Calculated properties

Crystal  Space group  Case  Theory  Remark  Result  expt.
CdMnO4Zn  No. 91  -  DFT-r2SCAN  -  largest spin moment on one atom 2.950 μB  -
silver iodide  No. 225  -  DFT-r2SCAN  without LO-TO splitting  highest zone-center phonon 58 cm⁻¹  AgI (P63mc): highest zone-centre phonon = 112 cm⁻¹ (nanostructure, Raman scattering)
Mg8S7Se  No. 156  +1% [0001] uniaxial strain  PET-OMat-S (machine-learned potential)  -  energy relative to the unstrained cell 0.490 meV/atom; uniaxial stress, positive in tension 0.683 GPa  -
MoRuSi  No. 216  -  DFT-r2SCAN  doubtful  density of states within about 0.2 eV of the Fermi level 0.099 states/eV per atom  -